B2 RhY (space group Pm-3m) by optB86b-vdW → volume 20 Å³/atom; vs lab value: volume 19.77 Å³/atom (diffraction)
orthorhombic lanthanum gallate (space group Pnma), using the r²SCAN-relaxed structure by HSE06 → calculated least direct gap 5.51 eV; vs lab value: band gap 4.4 eV (orthorhombic perovskite)
orthorhombic calcium metatantalate by PBE0 → lattice constant a 11.097 Å, lattice constant b 7.506 Å, lattice constant c 5.377 Å; vs lab value: a = 11.068, b = 7.505, c = 5.378 Å (diffraction, on the paper's own axes)
FeB-type titanium monoboride by PBEsol → energy of formation -0.9 eV/atom; vs lab value: formation enthalpy -38.3 kcal/mol (298 K, high-temperature equilibrium)